DFT-PBEsol run on BPO4 [P3121], at 15 GPa finished: cell volume per atom = 8 Å³ per atom [measured: BPO4 (P3121) at ambient pressure: volume = 9.48 Å³/atom (diffraction)]
DFT-PBEsol run on Sc2Ge2O7 [Fd-3m] finished: cell volume per atom = 10 Å³ per atom
DFT-r2SCAN run on ZnMg3S4 [C2/m], +1.2% biaxial strain in the (010) plane finished: cell volume per atom = 18 Å³ per atom
PBE+D3(BJ) run on H3InO3 [P21/c] finished: cell volume per atom = 10 Å³ per atom
revPBE+D3(BJ) run on GeSiO4 [P63mc] finished: cell volume per atom = 19 Å³ per atom
DFT (LDA) run on K2BiAsSnS6 [P3], +2% biaxial strain in the (0001) plane finished: cell volume per atom = 26 Å³ per atom
MACE-MPA-0 (machine-learned potential) run on NiPtCo2Fe2 [Amm2], +2% biaxial strain in the (001) plane finished: cell volume per atom = 12 Å³ per atom
DFT-PBE run on Si3C2 [Cm], -0.8% uniaxial strain along [010] finished: cell volume per atom = 12 Å³ per atom
GFN1-xTB (tight binding) run on SiGe [Imm2], -2.25% biaxial strain in the (100) plane finished: cell volume per atom = 23 Å³ per atom
DFT-PBEsol run on Ni3Pd3FeMn [P4mm], -0.5% biaxial strain in the (001) plane finished: cell volume per atom = 12 Å³ per atom
DFT (LDA) run on PtVS2Se2 [C2/m] finished: cell volume per atom = 19 Å³ per atom
DFT-PBE run on Nb2Zr2SrBa2O12 [R-3m] finished: cell volume per atom = 15 Å³ per atom
optB86b-vdW run on Ti4ZnSnN2 [P-6m2], +0.5% biaxial strain in the (0001) plane finished: cell volume per atom = 14 Å³ per atom
optB88-vdW run on Hf2SSe3 [P3m1], -1% biaxial strain in the (0001) plane finished: cell volume per atom = 24 Å³ per atom
DFT-r2SCAN run on AlAg [Fd-3m] finished: cell volume per atom = 17 Å³ per atom [measured: AlAg (R-3m): volume = 17.18 Å³/atom (diffraction)]
PET-OMat-S (machine-learned potential) run on ZnMgO2 [Pmmn], +1% biaxial strain in the (010) plane finished: cell volume per atom = 10 Å³ per atom
SevenNet-0 (machine-learned potential) run on HfTaC2 [R-3m] finished: cell volume per atom = 12 Å³ per atom
DFT-PBE run on In2Ag9Au [Cmmm], at 6 GPa finished: cell volume per atom = 18 Å³ per atom
DFT-PBE run on InHgO [Cmme] finished: cell volume per atom = 24 Å³ per atom
PET-MAD-S 1.6 (machine-learned potential) run on Pb2SnS3 [Immm], +4.5% biaxial strain in the (001) plane finished: cell volume per atom = 28 Å³ per atom
DFT-PBE run on CdTe, -4.5% uniaxial strain along [111] finished: cell volume per atom = 36 Å³ per atom [measured: unstrained CdTe (F-43m): volume = 34.01 Å³/atom (diffraction)]
rigid-ion Morse (force field) run on MgTiGeO5 [Amm2], +1.2% biaxial strain in the (010) plane finished: cell volume per atom = 11 Å³ per atom
DFT-PBEsol run on LiInO [Pmmm], at 9 GPa finished: cell volume per atom = 12 Å³ per atom
GFN1-xTB (tight binding) run on α-Sn [Fd-3m] finished: cell volume per atom = 34 Å³ per atom [measured: volume = 34.19 Å³/atom (diffraction)]